trigonal HfTiCN [P3m1] / DFT (r2SCAN) / compression modulus 253 GPa
rock salt TlCl / DFT (PBE) / compression modulus 18 GPa; vs measured: TlCl (CsCl type, Pm-3m): bulk modulus = 23.63 GPa (single crystal, 298 K, adiabatic, ultrasonic pulse)
2H-SiC, under biaxial strain of -1.6% in the (11-20) plane / DFT (PBEsol) / compression modulus 246 GPa; vs measured: unstrained SiC (β (3C), F-43m): bulk modulus = 225 GPa (298 K, from elastic constants)
tetragonal Ga₃NAs₂ [I-4m2] / PET-OMAD-S (machine-learned potential) / compression modulus 89 GPa
cubic Be₅Co [F-43m] / PET-OMAD-S (machine-learned potential) / compression modulus 145 GPa
B3 BeS / DFT (PBEsol) / compression modulus 97 GPa; vs measured: bulk modulus = 105 GPa
tetragonal AgPb [P4/mmm] / DFT (PBEsol) / compression modulus 67 GPa
A15 V₃Ir [Pm-3n] / DFT (PBEsol) / compression modulus 260 GPa
KF [Fm-3m] / DFT (PBE) / compression modulus 30 GPa; vs measured: bulk modulus = 31.9 GPa (cubic, single crystal, 298 K, derived from single-crystal elastic constants)
B3 ZnO, ε_[111] = -4.5%, uniaxial / DFT (PBEsol) / compression modulus 154 GPa; vs measured: unstrained ZnO (wurtzite, P63mc): bulk modulus = 142.6 GPa
rock-salt BaO [Fm-3m] / PET-OMAD-S (machine-learned potential) / compression modulus 73 GPa; vs measured: bulk modulus = 75.4 GPa
BNO4 [I-4] / PET-OMAD-S (machine-learned potential) / compression modulus 123 GPa
hexagonal YAgO₂ [P6₃/mmc] / PET-OMAD-S (machine-learned potential) / compression modulus 114 GPa
trigonal Y₃Mg₂Tl [P-3m1] / DFT (PBEsol) / compression modulus 52 GPa
zinc blende ZnTe, at p = 4 GPa / DFT (PBEsol) / compression modulus 69 GPa; vs measured: ZnTe (F-43m) at ambient pressure: bulk modulus = 50 GPa
cubic TaWMo₂ [Fm-3m] / DFT (r2SCAN) / compression modulus 269 GPa